Simulation summary

BiNaO$_{2}$ (space group C2/c) by revPBE => energy of formation -1.27 eV/atom
Cs$_{5}$NaO$_{12}$Rb$_{6}$ (space group Pmm2) by PBE+D3 => energy of formation -1.23 eV/atom
ZrTiO4 (space group I-4m2) by SevenNet-l3i5 (machine-learned potential) => energy of formation -3.16 eV/atom; vs measured: ZrTiO4 (orthorhombic alpha-PbO2 type, disordered, Pbcn): formation enthalpy -2015 kJ/mol, or -3.481 eV/atom (powder, 298 K, oxide-melt solution calorimetry with tabulated oxide enthalpies)
Pt$_{3}$S$_{4}$Se$_{2}$, free-standing 2D crystal by r2SCAN meta-GGA (remark: doubtful: it includes the strain energy of another functional's geometry) => energy of formation -0.44 eV/atom
MoNi (space group P4/mmm) by SevenNet-0 (machine-learned potential) (remark: doubtful: it relaxed to a cell whose proportions differ from the given one's by over 8%) => energy of formation -0.06 eV/atom
CO$_{4}$Si (space group Cc) by PBE+D3 (remark: doubtful: it includes the strain energy of another functional's geometry) => energy of formation -1.74 eV/atom
ordered Hf$_{0.5}$Ti$_{0.5}$O$_{2}$ (space group Pmmm) by SevenNet-0 (machine-learned potential) => energy of formation -3.28 eV/atom; vs measured: HfTiO4 (orthorhombic alpha-PbO2 type, disordered, Pbcn): formation enthalpy -2034 kJ/mol (powder, 298 K, oxide-melt solution calorimetry with tabulated oxide enthalpies)
Bi4S3Te3 (space group C2/m), sheet, 1 layer by r2SCAN+D4 (remark: doubtful: it includes the strain energy of another functional's geometry) => energy of formation -0.31 eV/atom